Co2Ni2PdAs (Cmcm)
functional: r2SCAN meta-GGA
largest atomic magnetic moment: 2.05 μB
volume magnetization μ0M: 0.70 T
abs(P(EF)): 48 %
ferromagnetic stabilization energy relative to the lowest competing magnetic order: 5 meV per magnetic atom

CsLiFe2Se4 (Pma2)
functional: r2SCAN meta-GGA
largest atomic magnetic moment: 3.47 μB
volume magnetization μ0M: 0.00 T
ferromagnetic stabilization energy relative to the lowest competing magnetic order: -427.7 meV per magnetic atom

Sc4B3Bi (P-6m2)
functional: r2SCAN meta-GGA
remark: the magnetic order is undecided
largest atomic magnetic moment: 0.03 μB
volume magnetization μ0M: 0.01 T
abs(P(EF)): 4 %

iron monoaluminide (FeAl) (Imma)
functional: revTPSS
largest atomic magnetic moment: 1.94 μB
volume magnetization μ0M: 0.00 T
abs(P(EF)): 0.00 %
ferromagnetic stabilization energy relative to the lowest competing magnetic order: -39 meV per magnetic atom
experiment: FeAl (Pm-3m): ordered moment = 0 μB (for Fe)

CrTi2N3 (Immm)
functional: r2SCAN meta-GGA
remark: the magnetic order is undecided
largest atomic magnetic moment: 2.23 μB
volume magnetization μ0M: 0.42 T
abs(P(EF)): 16 %
ferromagnetic stabilization energy relative to the lowest competing magnetic order: 3 meV per magnetic atom

BaHf5Sn3 (Cmcm)
functional: r2SCAN meta-GGA
largest atomic magnetic moment: 0.21 μB
volume magnetization μ0M: 0.01 T
abs(P(EF)): 12 %

TaV2In (P6_3/mmc)
functional: r2SCAN meta-GGA
largest atomic magnetic moment: 1.96 μB
volume magnetization μ0M: 0.00 T
ferromagnetic stabilization energy relative to the lowest competing magnetic order: -240 meV per magnetic atom

FeNi2 (Immm)
functional: r2SCAN meta-GGA
largest atomic magnetic moment: 3.03 μB
volume magnetization μ0M: 1.50 T
abs(P(EF)): 55 %
ferromagnetic stabilization energy relative to the lowest competing magnetic order: 61 meV per magnetic atom
experiment: FeNi2 (alloy, Fm-3m): saturation moment per atom = 1.444 μB (2 K, SQUID)

LiCaCu3Ru3O12 (R-3)
functional: r2SCAN+U
largest atomic magnetic moment: 1.31 μB
volume magnetization μ0M: 0.34 T

Cu2FeRh3O7 (P-1)
functional: r2SCAN+U
largest atomic magnetic moment: 3.72 μB
volume magnetization μ0M: 0.00 T
ferromagnetic stabilization energy relative to the lowest competing magnetic order: -144 meV per magnetic atom

Pd2InF7 (P-1)
functional: r2SCAN meta-GGA
largest atomic magnetic moment: 1.39 μB
volume magnetization μ0M: 0.00 T
ferromagnetic stabilization energy relative to the lowest competing magnetic order: -41 meV per magnetic atom

CuCd3(O2)4 (P-1)
functional: r2SCAN+U
largest atomic magnetic moment: 0.61 μB
volume magnetization μ0M: 0.00 T
ferromagnetic stabilization energy relative to the lowest competing magnetic order: -38 meV per magnetic atom

CaTi2O4 (I41/a)
functional: r2SCAN+U
largest atomic magnetic moment: 0.68 μB
volume magnetization μ0M: 0.00 T
ferromagnetic stabilization energy relative to the lowest competing magnetic order: -19 meV per magnetic atom

TiCrMnC (P4/nmm)
functional: r2SCAN meta-GGA
largest atomic magnetic moment: 2.87 μB

Sc2Mg3Co3 (R-3m)
functional: r2SCAN meta-GGA
remark: the magnetic order is undecided
largest atomic magnetic moment: 1.68 μB
volume magnetization μ0M: 0.31 T
abs(P(EF)): 25 %
ferromagnetic stabilization energy relative to the lowest competing magnetic order: 2 meV per magnetic atom

Co3O2(TeO3) (P-1)
functional: r2SCAN+U+rVV10
largest atomic magnetic moment: 2.59 μB
volume magnetization μ0M: 0.08 T
ferromagnetic stabilization energy relative to the lowest competing magnetic order: -47 meV per magnetic atom

Ca2Fe6O11 (R-3m)
functional: HSE06 hybrid DFT
largest atomic magnetic moment: 3.63 μB
volume magnetization μ0M: 0.00 T
ferromagnetic stabilization energy relative to the lowest competing magnetic order: -287 meV per magnetic atom

MnRh3Sb4 (Pbam)
functional: r2SCAN+rVV10
largest atomic magnetic moment: 4.03 μB
volume magnetization μ0M: 0.00 T
abs(P(EF)): 0.00 %
ferromagnetic stabilization energy relative to the lowest competing magnetic order: -6 meV per magnetic atom

Ba6Ni3Sc2IrO18 (R-3m)
functional: HSE06 hybrid DFT
remark: the magnetic order is undecided
largest atomic magnetic moment: 1.20 μB
volume magnetization μ0M: 0.00 T

Sc2Co2NiCuIn2 (P-4m2)
functional: r2SCAN meta-GGA
largest atomic magnetic moment: 1.50 μB
volume magnetization μ0M: 0.00 T
abs(P(EF)): 0.00 %
ferromagnetic stabilization energy relative to the lowest competing magnetic order: -5 meV per magnetic atom

Zn2InCrS5 (P2_1/c)
functional: r2SCAN+rVV10
remark: the magnetic order is undecided
largest atomic magnetic moment: 2.88 μB
volume magnetization μ0M: 0.19 T
ferromagnetic stabilization energy relative to the lowest competing magnetic order: 0.0 meV per magnetic atom

KCuNiF6 (P4/nmm)
functional: r2SCAN+U
largest atomic magnetic moment: 1.60 μB
volume magnetization μ0M: 0.00 T
ferromagnetic stabilization energy relative to the lowest competing magnetic order: -253 meV per magnetic atom

Fe3ScO6 (Ia-3)
functional: r2SCAN+U
largest atomic magnetic moment: 3.96 μB
volume magnetization μ0M: 0.00 T
ferromagnetic stabilization energy relative to the lowest competing magnetic order: -101 meV per magnetic atom

ZnNi2ZrO5 (Pmma)
functional: r2SCAN+U
largest atomic magnetic moment: 1.65 μB
volume magnetization μ0M: 0.00 T
ferromagnetic stabilization energy relative to the lowest competing magnetic order: -109 meV per magnetic atom

KNiO2 (C2/m)
functional: r2SCAN+U
largest atomic magnetic moment: 1.03 μB
volume magnetization μ0M: 0.00 T
ferromagnetic stabilization energy relative to the lowest competing magnetic order: -5.9 meV per magnetic atom

Mn2SnBi (Pnma)
functional: r2SCAN meta-GGA
largest atomic magnetic moment: 3.87 μB
volume magnetization μ0M: 0.93 T
abs(P(EF)): 30 %
ferromagnetic stabilization energy relative to the lowest competing magnetic order: 94 meV per magnetic atom

MnF2 (Fd-3m)
functional: r2SCAN+U
largest atomic magnetic moment: 4.08 μB
volume magnetization μ0M: 0.00 T
ferromagnetic stabilization energy relative to the lowest competing magnetic order: -29.6 meV per magnetic atom
experiment: MnF2 (rutile, P42/mnm): ordered moment = 5.04 μB (single crystal, for Mn, high-energy nonresonant magnetic x-ray diffraction)

Ca2ZrCrC2N2 (P6_3/mmc)
functional: r2SCAN meta-GGA
largest atomic magnetic moment: 1.32 μB
volume magnetization μ0M: 0.00 T
abs(P(EF)): 0.00 %
ferromagnetic stabilization energy relative to the lowest competing magnetic order: -120 meV per magnetic atom

NaCoF3 (Cmcm)
functional: r2SCAN+U
largest atomic magnetic moment: 2.63 μB
volume magnetization μ0M: 0.00 T
ferromagnetic stabilization energy relative to the lowest competing magnetic order: -9 meV per magnetic atom
experiment: NaCoF3 (Pnma): ordered moment = 3.4 μB (for Co, 4.2 K)

Y2BiNiO6 (P1)
functional: r2SCAN+U+rVV10
remark: the magnetic order is undecided
largest atomic magnetic moment: 1.68 μB
volume magnetization μ0M: 0.06 T
ferromagnetic stabilization energy relative to the lowest competing magnetic order: 0.0 meV per magnetic atom

Na2Mn9SiO12 (P3m1)
functional: r2SCAN+U
remark: the magnetic order is undecided
largest atomic magnetic moment: 3.95 μB
volume magnetization μ0M: 0.18 T
ferromagnetic stabilization energy relative to the lowest competing magnetic order: -122.8 meV per magnetic atom

Mg2FeRuO6 (R3)
functional: r2SCAN meta-GGA
largest atomic magnetic moment: 3.80 μB
volume magnetization μ0M: 0.23 T
ferromagnetic stabilization energy relative to the lowest competing magnetic order: -47.4 meV per magnetic atom